Computed values

1. cubic As1 Br6 Fr2 Na1 [Fm-3m, No. 225], neutral Na vacancy, 40-atom supercell: r2SCAN mean radial displacement of the defect's first coordination shell (positive outward) 0.049 Å, maximum host-atom displacement 0.049 Å
2. Zr7P4 [P-1], Se substituting for P (site 4 of 4), 1 in 16: r2SCAN+D3(BJ) substitution energy E_sub 0.48 eV
3. cubic Mn-Ni-Zn compound MnNi2Zn (110) surface [Fm-3m, No. 225], 4.0 Å thin film: PBEsol work function Φ 4.50 eV
4. tetragonal Br1 Ca2 Fe1 O3 [P4/nmm, No. 129], 2D sheet, 2-layer: HISS (remark: not the ground state) net magnetization 0.71 μB/atom
5. tetragonal silver aluminum selenide AgAlSe2 [P42/m, No. 84]: PBEsol computed E_gap 2.29 eV; vs experimental value: AgAlSe2 (I-42d): band gap 2.55 eV
6. orthorhombic Al1 P1 S2 Se2 [P222, No. 16], neutral Al vacancy (next to 4 S), 24-atom supercell: rVV10 computed energy separation between the highest filled and lowest empty states 0.427 eV
7. trigonal LuH3, Ca dopant on a Lu site, 1 out of 6: r2SCAN+D3(BJ)-ATM+SOC substitution energy E_sub 1.96 eV
8. trigonal hafnium zirconium nitride Hf2Zr3N4 [P-3m1, No. 164], neutral Zr vacancy (6-fold site), 36-atom cell, chemical potentials of the pure elements: SOGGA (remark: doubtful: it includes the strain energy of another functional's geometry) formation energy E_f 3.13 eV